{"formula": "tetragonal yttrium dicarbide", "case": "ε_biax = -1% in the (001) plane", "xc": "HSE06", "mean atomic volume [A^3/atom]": 13.6, "expt.": "unstrained YC2 (I4/mmm): volume 13.95 Å³/atom (diffraction)"}
{"formula": "LiAg2NbSe2S2", "sg": "P2", "xc": "HSE06", "mean atomic volume [A^3/atom]": 29.4}
{"formula": "SrZn", "sg": "Cmcm", "xc": "r2SCAN+D3(BJ)", "mean atomic volume [A^3/atom]": 30.5}
{"formula": "RbCN", "sg": "Pmmn", "xc": "PET-OMat-S (machine-learned potential)", "mean atomic volume [A^3/atom]": 27.1}
{"formula": "Ca2AsPS6", "sg": "R3", "xc": "PET-OMAD-S+D3(BJ) (machine-learned potential)", "mean atomic volume [A^3/atom]": 22.0}
{"formula": "Sc6InGa2S3", "sg": "C2/m", "xc": "PBEsol", "mean atomic volume [A^3/atom]": 19.1}
{"formula": "Ag6InSn", "sg": "P-6m2", "xc": "r2SCAN+SOC", "mean atomic volume [A^3/atom]": 18.6}
{"formula": "Ag2In", "sg": "Cmcm", "case": "ε_biax = +0.75% in the (001) plane", "xc": "PBEsol", "mean atomic volume [A^3/atom]": 18.4}
{"formula": "Ga2SSe2", "sg": "Imm2", "case": "ε_biax = +2% in the (001) plane", "xc": "PBEsol", "mean atomic volume [A^3/atom]": 23.9}
{"formula": "Li2Ba2ZrS5", "sg": "C2/m", "case": "ε_biax = -0.5% in the (001) plane", "xc": "WC", "mean atomic volume [A^3/atom]": 22.8}
{"formula": "ordered In0.25Al0.75", "sg": "C2/m", "xc": "r²SCAN", "mean atomic volume [A^3/atom]": 18.5}
{"formula": "Heusler VRu2Si", "xc": "vdW-DF-cx", "remark": "not the ground state", "mean atomic volume [A^3/atom]": 12.9}